[SevenNet-l3i5 (machine-learned potential)] HfWTi2Si4 (Pm) (remark: without LO-TO splitting): top optical phonon = 440 cm-1
[PBE+U] KBaTiBiO6 (F-43m), at 12 GPa: computed band gap = 1.02 eV
[PBEsol] TiNbMoSi6 (P2), +2.4% biaxial strain in the (001) plane: volume = 14.3 Å³/atom
[SevenNet-l3i5 (machine-learned potential)] GeSnN2 (R-3m): energy of formation = 0.54 eV/atom
[PBE+D3(BJ)] WMoP2I2 (P-6m2): volume = 19.7 Å³/atom
[LDA] Ta2O5 (Cmmm), biaxially strained by +1.6% in the (001) plane: volume = 14.0 Å³/atom; vs observed: unstrained Ta2O5 (Pmmm): volume = 12.73 Å³/atom (diffraction)
[PBE] La2Ti2O7 pyrochlore: hole mass (harmonic mean over directions) = 0.669 m_e
[AM05] ScBiFe2O6 (R3), spins alternating (0001) planes (remark: doubtful: it includes the strain energy of another functional's geometry): energy relative to the ferromagnetic start = -247.8 meV per Fe atom
[HSE06@PBE] InGaAl2O6 (R3), biaxially strained by +1.6% in the (0001) plane: computed smallest direct gap = 4.455 eV
[GW (G0W0 from PBE)] cuprite (Cu2O), uniaxial strain ε = +2% along [111]: computed band gap = 1.00 eV; vs observed: unstrained Cu2O (Pn-3m): band gap = 2.17 eV (0 K)
[r2SCAN] La2PtTiS6 (Fm-3m), keeping the La2NiTiS6 lattice: density of states within about 0.2 eV of the Fermi level = 0.289 states/eV per atom
[SevenNet-0 (machine-learned potential)] HfVTi2O8 (Cmmm), uniaxial strain ε = -1.6% along [100]: energy relative to the unstrained cell = 2.907 meV/atom, uniaxial stress, positive in tension = -5.222 GPa
[PBEsol] Si-III (remark: doubtful): shear modulus (Hill average) = 66.09 GPa, Young's modulus (Hill average) = 160.1 GPa, elastic constant C11 = 184.0 GPa, elastic constant C12 = 46.59 GPa, elastic constant C44 = 64.41 GPa, Poisson's ratio (Hill average) = 0.211; vs observed: Si (Fd-3m): shear modulus = 64.1 GPa, Young's modulus = 160 GPa (300 K, nominal value); Si (diamond cubic, Fd-3m): Poisson's ratio = 0.28 (300 K, (100) orientation)
[PBEsol] Mo2N (R-3m): computed band gap = 0.00 eV; vs observed: Mo2N (phase not stated): band gap = 0 eV (a metal, no gap)
[PW91+U] 6H-ZnS (P63mc), started as P63mc (remark: doubtful: it includes the strain energy of another functional's geometry): energy relative to the R3m structure = -0.30 meV/atom
[r2SCAN] Sr2HfTiO6 (P4/mmm): volume = 13.0 Å³/atom
[PBEsol] CsCl-type RbI (Pm-3m), -1% biaxial strain in the (001) plane: energy relative to the unstrained cell = 1.105 meV/atom, mean in-plane stress, positive in tension = -0.352 GPa
[r2SCAN] Ga3InAlN5 (Cm) (remark: doubtful): hole mass (harmonic mean over directions) = 0.658 m_e
[PET-OMAD-S (machine-learned potential)] Ta2CS (R-3m) (remark: without LO-TO splitting): top optical phonon = 694 cm-1
[WC] AlGa3P4 (P-43m), +2.4% biaxial strain parallel to (001), zero out-of-plane strain: hole mass (harmonic mean over directions) = 0.218 m_e
[PBE] MgCu2O4 (R3m): density of states within about 0.4 eV of the Fermi level = 0.660 states/eV per atom, spin polarisation near the Fermi level = 10.57 %, largest spin moment on one atom = 0.299 μB, energy relative to the I41/a structure = 62.47 meV/atom
[PBE] WSiC2 (P6_3mc), biaxially strained by -3.6% in the (10-10) plane: density of states within about 0.2 eV of the Fermi level = 0.442 states/eV per atom, energy relative to the unstrained cell = 44.94 meV/atom, mean in-plane stress, positive in tension = -16.48 GPa
[PBE] V2W3N5 (P-6m2), +1.2% uniaxial strain along [0001]: lattice constant a = 2.823 Å, lattice constant c = 14.18 Å, density = 12.28 g/cm³, mean distance to the nearest neighbour = 2.145 Å, shortest distance from V to its first shell of neighbours = 2.098 Å, longest distance from V to its first shell of neighbours = 2.120 Å
[PBE] Ca2FeSi3 (P6/mmm): energy of formation = 0.50 eV/atom
[PBEsol] RuFe2Pt (P4/mmm), uniaxial strain ε = +0.8% along [110]: density of states within about 0.4 eV of the Fermi level = 1.026 states/eV per atom, largest spin moment on one atom = 2.542 μB, energy relative to the unstrained cell = 0.570 meV/atom, uniaxial stress, positive in tension = 2.070 GPa
[CHGNet 0.3.0 (machine-learned potential)] Mg5ZnO6 (C2/m), uniaxial strain ε = -3.6% along [100]: energy relative to the unstrained cell = 7.694 meV/atom, uniaxial stress, positive in tension = -7.583 GPa
[MACE-MPA-0 (machine-learned potential)] Al3Pt (Pm-3m): bulk modulus = 140 GPa
[PBEsol] CuAlTi2O6 (R3), -2.25% biaxial strain in the (0001) plane: volume = 9.5 Å³/atom
[PBEsol] SnGe3Si2N8 (C2) (remark: doubtful): hole mass (harmonic mean over directions) = 1.354 m_e
[PBE+U] CsFeAlF6 (Imma): volume = 15.5 Å³/atom
[LDA] Sc3In2N5 (Immm), at 20 GPa: lattice constant a = 3.109 Å, lattice constant b = 4.396 Å, lattice constant c = 15.43 Å, density = 6.844 g/cm³, mean distance to the nearest neighbour = 2.162 Å, shortest distance from N to its first shell of neighbours = 2.120 Å
[PBEsol] LaLuIn2O6 (I-42m): energy of formation = -2.35 eV/atom